First-principles data

[PBEsol] wurtzite ZnS (space group P63mc), Te substituting for S, 25% Te: theoretical max. energy gap near EF = 0.233 eV, theoretical energy gap between occupied and unoccupied states = 0.233 eV [experiment: undoped ZnS (2H, P63mc): band gap 3.91 eV (2 K, gap at Gamma)]
[LDA] SnCd2Se4 (space group I-42m, tetragonal), Au(Cd) center, on 1 of 10 sublattice sites: total magnetic moment per cell = 0.999 μB, largest atomic spin magnetic moment = 0.194 μB
[r2SCAN] RuV2, film, in (0001) orientation,, thickness ≈ 13 Å, indexed as {111} in the underlying cubic cell, Nb substituted for the outermost V: average DOS within approximately ±0.2 eV of the Fermi level = 0.802 states/eV per atom
[r2SCAN] NiRb2Cl5 (space group I4mm, tetragonal), Ba(Rb) center, on 1 of 8 sublattice sites: total magnetic moment per cell = 5 μB, largest atomic spin magnetic moment = 1.281 μB
[r²SCAN+SOC] Mg3TiZn8 (space group P3m1): average DOS within approximately ±0.4 eV of the Fermi level = 0.466 states/eV per atom
[SevenNet-l3i5 (machine-learned potential)] MgAl2O4 spinel (space group Fd-3m): volume = 10 Å³ per atom [experiment: volume 9.42 Å³/atom (diffraction)]
[TASK] InAgSe2O8 (space group C2/m, monoclinic): theoretical max. energy gap near EF = 2.422 eV, theoretical energy gap between occupied and unoccupied states = 2.422 eV
[SCAN] Sn2RbKSO2 (space group C2/m, monoclinic): hole eff. mass (directional harmonic avg.) = 0.181 mₑ